Calculated properties

rVV10 run on ZnPS3 (C2/m) finished: volume = 20.4 Å³/atom
PET-MAD-S 1.6 (machine-learned potential) run on Rb2GeAs2 (Ibam) finished: volume = 33.8 Å³/atom
optB88-vdW run on BaZn2Sn3 (P6/mmm) finished: volume = 28.0 Å³/atom
AM05 run on Mg4ZnSe5 (R3m) finished: volume = 25.6 Å³/atom
r2SCAN run on Ta2WN3 (P-62c) finished: volume = 11.2 Å³/atom
PET-MAD-S 1.6 (machine-learned potential) run on ScAuS2 (R3m) finished: volume = 20.7 Å³/atom
PET-OMat-S (machine-learned potential) run on BeCdSe2 (Cm), (010) biaxial strain, ε = -1.5% finished: volume = 22.4 Å³/atom
HSE12 run on TaNbZn (P4/nmm) finished: volume = 17.2 Å³/atom
r2SCAN run on CuAgBr2 (P-4m2) finished: volume = 26.1 Å³/atom
PET-MAD-S 1.6 (machine-learned potential) run on hexagonal MoP finished: volume = 14.4 Å³/atom; vs expt.: volume 14.35 Å³/atom (diffraction)
SOGGA run on Ti2Pd3 (C2/m) finished: volume = 14.7 Å³/atom; vs expt.: Ti2Pd3 (Cmcm): volume 15.33 Å³/atom (diffraction)
r2SCAN run on In4AlSb5 (I-4) finished: volume = 33.9 Å³/atom
PBEsol run on Sc3Pb (P6_3/mmc) finished: volume = 22.7 Å³/atom
SevenNet-l3i5+D3(BJ) (machine-learned potential) run on PbFCl-type BiOBr finished: volume = 20.7 Å³/atom; vs expt.: volume 20.64 Å³/atom (diffraction)
r2SCAN run on MnFeInGa (Pmmm), (010) biaxial strain, ε = -1% finished: volume = 15.3 Å³/atom
PET-OMAD-S (machine-learned potential) run on CSi7 (R3) (remark: doubtful: the cells may differ in a second way, such as a distortion that only some of them made, so their differences needn't come from the stated change) finished: volume = 15.2 Å³/atom